Computed values

r2SCAN run on Nb4VC4 (I4/m) finished: density of states within about 0.2 eV of the Fermi level = 0.414 states/eV per atom
PBEsol+SOC run on Cu2 P2 U1 (P-3m1) finished: density of states within about 0.2 eV of the Fermi level = 0.955 states/eV per atom, largest spin moment on one atom = 1.679 μB, largest orbital moment on one atom, in size = 1.897 μB [measured: ordered moment 2 μB (for U)]
r²SCAN+D3(BJ) run on Se3 Ti1 (Cmcm), on the lattice of TiS3 finished: density of states within about 0.2 eV of the Fermi level = 0.216 states/eV per atom
PBEsol run on MgIn2GeN4 (Pmm2) finished: density of states within about 0.2 eV of the Fermi level = 0.052 states/eV per atom
mBEEF run on As1 Au1 Ca1 (P-62m) (remark: doubtful) finished: density of states within about 0.2 eV of the Fermi level = 0.115 states/eV per atom
LDA (VWN) run on C3 Nb2 Ru2 (C2/m), on the lattice of Cr2Nb2C3 finished: density of states within about 0.2 eV of the Fermi level = 0.498 states/eV per atom
r2SCAN run on Ge2 Ni2 Pd1 W1 (P4mm), +2.25% shear strain between [110] and [001] finished: density of states within about 0.2 eV of the Fermi level = 0.750 states/eV per atom, energy relative to the unstrained cell = 1.148 meV/atom, shear stress = 1.211 GPa
OFR2 run on Nb5 V2 (R-3m) finished: density of states within about 0.2 eV of the Fermi level = 1.517 states/eV per atom
HSE06 run on TiCo2Al (P4/mmm) finished: density of states within about 0.2 eV of the Fermi level = 0.455 states/eV per atom, mean Fermi velocity = 3.961 10⁵ m/s
HSEsol run on Fe1 Ni4 Pt4 Ru1 (P4mm), +1.5% biaxial strain in the (110) plane finished: density of states within about 0.2 eV of the Fermi level = 0.423 states/eV per atom, spin polarisation near the Fermi level = -21.95 %, largest spin moment on one atom = 3.421 μB
optB88-vdW run on Mn1 Pt2 Sb1 (I4/mmm) finished: density of states within about 0.2 eV of the Fermi level = 0.595 states/eV per atom, mean Fermi velocity = 4.229 10⁵ m/s, spin polarisation near the Fermi level = -12.29 %, largest spin moment on one atom = 3.791 μB
mBEEF run on C54 TiGe₂ finished: density of states within about 0.2 eV of the Fermi level = 0.346 states/eV per atom
WC run on Au1 Ga2 Pd1 (P4/mmm) finished: density of states within about 0.2 eV of the Fermi level = 0.278 states/eV per atom
optPBE-vdW run on Ga3 Nb2 (Cmcm) finished: density of states within about 0.2 eV of the Fermi level = 0.465 states/eV per atom
HSE06 run on Ag1 Cu2 In2 Ni1 Zr2 (P-4m2) finished: density of states within about 0.2 eV of the Fermi level = 0.200 states/eV per atom
WC run on Ag1 Au2 Cu2 Pd3 (R3m), on the lattice of Ni3AgCu2Au2 finished: density of states within about 0.2 eV of the Fermi level = 0.341 states/eV per atom
MN15-L run on Ga4 N3 P1 (R3m), at 8 GPa finished: density of states within about 0.2 eV of the Fermi level = 0.052 states/eV per atom
WC run on Au1 Co2 Sn4 (R-3m), at 2.5 GPa finished: density of states within about 0.2 eV of the Fermi level = 0.531 states/eV per atom
r2SCAN run on Mo1 N1 (P6₃/mmc), -1.5% biaxial strain in the (11-20) plane, other dimensions held finished: density of states within about 0.2 eV of the Fermi level = 0.344 states/eV per atom, mean in-plane stress, positive in tension = -14.96 GPa
r2SCAN run on BaAgSi6 (P4/mmm) finished: density of states within about 0.2 eV of the Fermi level = 0.286 states/eV per atom
r2SCAN run on Bi5 Hg2 Pb1 (Cm), +1.6% biaxial strain in the (010) plane finished: density of states within about 0.2 eV of the Fermi level = 0.458 states/eV per atom
HISS run on Al2 B2 Fe2 Pd1 (Cmmm), -0.8% biaxial strain in the (001) plane finished: density of states within about 0.2 eV of the Fermi level = 0.158 states/eV per atom, spin polarisation near the Fermi level = -1.96 %, largest spin moment on one atom = 2.112 μB
r2SCAN run on Nb4W2CoAg (R-3m), on the lattice of Nb4W2CoCu finished: density of states within about 0.2 eV of the Fermi level = 0.642 states/eV per atom, spin polarisation near the Fermi level = 20.27 %, largest spin moment on one atom = 1.603 μB
HSE06 run on Ca2 Hf1 Sb4 Zr1 (P2/m) finished: density of states within about 0.2 eV of the Fermi level = 0.139 states/eV per atom